Simulation summary

Task: estimate the r²SCAN result for LuNbN2 [Pnma].
Answer: E_form -1.62 eV atom⁻¹

Task: estimate the r²SCAN result for MnFe3Si4 [R3].
Answer: E_form -0.28 eV atom⁻¹

Task: estimate the r²SCAN result for Sn5Te6 [R-3m].
Answer: E_form -0.25 eV atom⁻¹

Task: estimate the r²SCAN+rVV10 result for Ga2InAu2 [P-3m1].
Answer: E_form -0.17 eV atom⁻¹

Q: What does r²SCAN give for Ti8O2N3 [C2/m]?
A: The E_form is -1.80 eV atom⁻¹.

Q: What does r²SCAN+rVV10 give for Al6C3N2 [R-3m]?
A: The E_form is -0.70 eV atom⁻¹.

Task: estimate the r²SCAN+U result for distrontium copper trioxide [Immm].
Answer: E_form -2.38 eV atom⁻¹

Task: estimate the r²SCAN result for beta-gadolinium molybdate [P-421m].
Answer: E_form -2.69 eV atom⁻¹

Task: estimate the r²SCAN result for NbLaSi3 [I4mm].
Answer: E_form -0.27 eV atom⁻¹

Q: What does HSE06 give for Au2BaSiS4 [I222]?
A: The E_form is -0.96 eV atom⁻¹.

Task: estimate the r²SCAN result for Cr3WV2 [Cmmm].
Answer: E_form 0.09 eV atom⁻¹

Q: What does r²SCAN give for FeLa2O6 [P-1]?
A: The E_form is -2.59 eV atom⁻¹.

Task: estimate the r²SCAN result for rock-salt lanthanum monoantimonide.
Answer: E_form -1.53 eV atom⁻¹
When it is measured, the formation enthalpy is -261.1 kJ/mol (300 K, direct-reaction isoperibol calorimetry).

Task: estimate the r²SCAN result for Nb4ScC4 [I4/m].
Answer: E_form -0.74 eV atom⁻¹

Q: What does r²SCAN+rVV10 give for In2Sc4O9 [P-1]?
A: The E_form is -3.20 eV atom⁻¹.

Task: estimate the HSE06 result for aluminium monotelluride [P63/mmc].
Answer: E_form -0.51 eV atom⁻¹

Q: What does r²SCAN give for MoTmO4 [I41/amd]?
A: The E_form is -2.82 eV atom⁻¹.

Task: estimate the r²SCAN result for V4As3 [C2/m].
Answer: E_form -0.63 eV atom⁻¹

Task: estimate the r²SCAN+rVV10 result for Ta2Se9 [P-1].
Answer: E_form -0.52 eV atom⁻¹

Q: What does r²SCAN give for yttrium dodecaboride [Fm-3m]?
A: The E_form is -0.27 eV atom⁻¹.

Q: What does r²SCAN give for PtFe7N2 [P4/mmm]?
A: The E_form is -0.14 eV atom⁻¹.

Q: What does r²SCAN give for SbP2O7 [P21/c]?
A: The E_form is -2.05 eV atom⁻¹.

Q: What does r²SCAN give for GaSc4S2 [Cmcm]?
A: The E_form is -1.45 eV atom⁻¹.

Q: What does HSE06+D3 give for CIF3 [Cmce]?
A: The E_form is -1.30 eV atom⁻¹.